DFT results

compound; symmetry; case; method; remark; result; experiment
WPd7; Fm-3m; -; EAM (force field); -; "v_L (polycrystal) 4.174 km/s; transverse acoustic velocity v_T in polycrystalline form 1.773 km/s; θ_D^el 240.8 K"; -
Hf3TaBi2As2; P3m1; on the lattice of Hf3ZrBi2As2; HSEsol; -; calculated electronic band gap 0.0 eV; -
MoMnFeZn; F-43m; -; PBEsol+DMFT; -; "maximum long-time d-shell magnetic moment in the paramagnetic phase 0.966 Bohr magnetons; highest instantaneous on-site magnetic moment of the d electrons 2.171 Bohr magnetons; quasiparticle mass renormalisation 1.793"; -
AlMo5; Cmmm; under biaxial strain of +1.5% in the (010) plane; HSEsol; -; "electronic density of states near the Fermi level (within about 0.2 eV) 0.651 states/eV per atom; E(ε) − E(0) 8.671 meV atom⁻¹; ⟨σ_∥⟩ (tension positive) 5.924 GPa"; -
low-temperature monoclinic barium bismuth oxide; P2_1/c; under biaxial strain of +3% in the (001) plane; HSE06; -; calculated minimum vertical band gap 1.568 eV; -
potassium acid fluoride; R-3m; -; r²SCAN; -; calculated electronic band gap 7.4 eV; -
magnesium orthogermanate; C2/m; in the unit cell of Mg2SnO4; mTASK; doubtful: a control may not isolate what it is meant to, or may not be quite as described; "strong-absorption onset (α = 10 μm⁻¹) 6.065 eV; spectral reflectance at 589 nm 5.677 %; refractive index n (λ = 589 nm) 1.626; refractive index n (λ = 193 nm) 1.861; extinction coefficient k at 193 nm 0.207"; unstrained Mg2GeO4 (Fd-3m): refractive index 1.769 (powder, at 589 nm, grain immersion in white light)
Rh5Fe; P4/mmm; -; rMS-RPBEl; -; "electronic density of states near the Fermi level (within about 0.4 eV) 1.230 states/eV per atom; maximum local spin moment 2.787 Bohr magnetons"; -